First-principles data

Formula, Space group, Functional, Result, lab value
K2LiBiCl6, "P4/mmm, no. 123", DFT-LDA, density 3.005 g/cm^3; ⟨dNN⟩ 2.690 angstrom; cell length a 5.204 angstrom; c-axis lattice parameter 10.34 angstrom; K-site bond length averaged over the 17 nearest neighbours 3.800 angstrom, -
γ2-CoZn13, -, GGA-PBEsol, density 7.870 g/cm^3; ⟨dNN⟩ 2.523 angstrom; cell length a 10.55 angstrom; cell parameter along the b axis 7.400 angstrom; c-axis lattice parameter 5.012 angstrom; conventional unit-cell parameter β 101.5 degrees, "a = 13.306, b = 7.535, c = 4.992 Å (on the paper's own axes)"
Ti3PtSi4, "Pm, no. 6", GGA-PBEsol, density 6.468 g/cm^3; ⟨dNN⟩ 2.463 angstrom; cell length a 4.923 angstrom; cell parameter along the b axis 3.716 angstrom; c-axis lattice parameter 6.331 angstrom; conventional unit-cell parameter β 91.64 degrees, -
PtNi3Si4, R3, GGA-PBE, density 8.045 g/cm^3; ⟨dNN⟩ 2.388 angstrom; cell length a 6.567 angstrom; c-axis lattice parameter 8.016 angstrom; Pt-site bond length averaged over the 7 nearest neighbours 2.537 angstrom, -